Simulation summary

crystal & symmetry & system & functional & remark & result & experimental value \\
\hline
SrPdIn & Pnma & - & GGA-PBEsol & - & average volume per atom 24 Å³ per atom & - \\
Ba4HfO6 & R-3c & - & HSE & - & calculated min. direct gap 4.51 eV; calculated electronic band gap E$_g$ with SOC included 4.50 eV; volumetric mass density 6.81 g/cm3; E$_{hull}$ (compound itself excluded from the hull) 57 meV atom⁻¹ & - \\
intermetallic Tc$_5$Co$_6$Al & Cmmm, orthorhombic & - & r²SCAN & - & largest site-resolved magnetic moment 1.87 μB; volume magnetization μ$_{0M}$ 1.21 T; magnitude of the spin polarisation of the Fermi-level density of states 20 %; energy of the lowest non-ferromagnetic order relative to the ferromagnetic state 19 meV per magnetic atom & - \\
W3Cr5 & Amm2 & - & GGA-PBEsol & - & magnetization M 0.0 Bohr magnetons per atom & - \\
bismuth magnesium scandium selenide (BiMgScSe$_4$) & P2/m, monoclinic & - & HSE & - & calculated min. direct gap 1.87 eV; calculated electronic band gap E$_g$ with SOC included 1.24 eV & - \\
Ti3N2 & R-3c & (11-23) surface & r²SCAN & on (11−23), next to Ti & DFT-r2SCAN energy of side-by-side H$_2$ dissociation products -2.22 eV & - \\
ruthenium boride (Ru$_2$B$_3$) & P6$_3$/mmc, hexagonal & (11$\bar{2}$2) face & LDA & - & work function φ 5.0 eV & - \\
Ba$_2$GaGeP & P2$_1$/m, monoclinic & - & r²SCAN & - & magnetization M 0.0 Bohr magnetons per atom & - \\
lead molybdenum oxide (Pb$_2$MoO$_5$) & C2/m, monoclinic & - & DD-RSH-CAM with spin-orbit coupling & - & calculated band gap 4.6 eV & band gap 4.25 eV (single crystal, optical absorption edge) \\
intermetallic ScMg$_2$Ag & F$\bar{4}$3m, cubic & - & r²SCAN & - & average volume per atom 20 Å³ per atom & - \\
HfZrZn2 & Fm-3m & - & r²SCAN & - & bulk modulus B$_0$ 120 GPa & - \\
tungsten osmium boride (W$_2$OsB$_2$) & Pnnm, orthorhombic & - & r²SCAN & - & magnetization M 0.0 Bohr magnetons per atom & - \\
bismuth scandium aluminum oxide (BiSc$_{23}$Al$_{40}$O$_{96}$) & C222, orthorhombic & - & r²SCAN & - & average volume per atom 10 Å³ per atom & - \\
sodium cadmium fluoride (Na$_2$CdF$_4$) & Pbam, orthorhombic & - & r²SCAN+rVV10 & - & magnetization M 0.0 Bohr magnetons per atom & - \\
TiO2 & Fd-3m & - & HSE & - & calculated min. direct gap 4.94 eV & TiO2 (anatase, I41/amd): smallest direct gap 3.5 eV \\
lanthanum rhodium arsenide (La$_3$Rh$_7$As$_4$) & C2/m, monoclinic & (111) face & r²SCAN & - & surface energy γ 1.2 J/m2 & - \\
Fe$_8$Ga$_7$BTe$_8$O$_{48}$ & P3, trigonal & - & HSE & the magnetic order is undecided & largest site-resolved magnetic moment 4.13 μB; volume magnetization μ$_{0M}$ 0.00 T; energy of the lowest non-ferromagnetic order relative to the ferromagnetic state -16 meV per magnetic atom & - \\
alpha-GaO(OH) & - & - & DD-r²SCANH with spin-orbit coupling & - & DD-r²SCANH E$_g$(min. direct) − E$_g$(fundamental) 0.00 eV & - \\
Li$_2$Si$_3$O$_7$ & Pbcm, orthorhombic & - & r²SCAN & - & magnetization M 0.0 Bohr magnetons per atom & - \\
Ga$_3$SiCN$_3$ & Pm, monoclinic & - & r²SCAN+rVV10 & - & electron effective mass m* 0.26 m0 & - \\
iron gallium germanide (Fe$_3$Ga$_2$Ge$_4$) & Cmcm, orthorhombic & - & HSE & - & calculated band gap 0.0 eV & - \\
La2CCl & R-3m & - & r²SCAN & - & formation energy from the elements -1.3 eV per atom & - \\
silver magnesium gallium telluride (AgMgGaTe$_3$) & Cm, monoclinic & - & r²SCAN+rVV10 & - & magnetization M 0.0 Bohr magnetons per atom & - \\
Ca$_2$Ge$_7$O$_{16}$ & P$\bar{4}$b2, tetragonal & Ga dopant on a Ge site & derived from HSE06, and from the study of a defect (r²SCAN, against HSE06's band edges, with one trapped carrier's self-interaction removed) & - & impurity acceptor level depth, measured from the closest band edge 1.60 eV & - \\
calcium magnesium zinc sulfide (CaMg$_3$Zn$_{12}$S$_{16}$) & I$\bar{4}$3m, cubic & (211) face & r²SCAN & - & surface energy γ 0.8 J/m2 & - \\
Bi$_2$AsSe$_2$ & C2/m, monoclinic & - & r²SCAN+D4 & - & area-normalized exfoliation energy 33.4 meV Å⁻² & - \\
(100)-oriented intermetallic VMnCoGa surface & F$\bar{4}$3m, cubic & - & r²SCAN & - & surface energy γ 2.0 J/m2 & - \\
intermetallic SrPd$_5$Sn$_3$ & Pnma, orthorhombic & - & GGA-PBEsol & - & shear modulus μ 24 GPa; modulus of elasticity in tension 67 GPa & - \\
zirconium copper germanide (Zr$_2$CuGe$_2$) & C2/m, monoclinic & (001) face & r²SCAN & - & surface energy γ 1.6 J/m2 & - \\
BiAl(BO₃)₂ & C2, no. 5 & - & r²SCAN+rVV10 & - & magnetization M 0.0 Bohr magnetons per atom & - \\
Ge$_2$SiSe$_6$ & I$\bar{4}$2d, tetragonal & - & r²SCAN+rVV10 & - & hydrogenic acceptor binding energy 104.0 meV; orbit radius of an acceptor-bound hole in the hydrogenic model 7.6 Å; shallow-donor binding energy in the hydrogenic effective-mass approximation 181.4 meV; orbit radius of a donor electron in the hydrogenic model 4.4 Å; ε$_{static}$ (point-charge screening) 9.2 & - \\
ScTi3C4 & Pm-3m & - & r²SCAN & - & shear modulus μ 157 GPa; modulus of elasticity in tension 384 GPa & - \\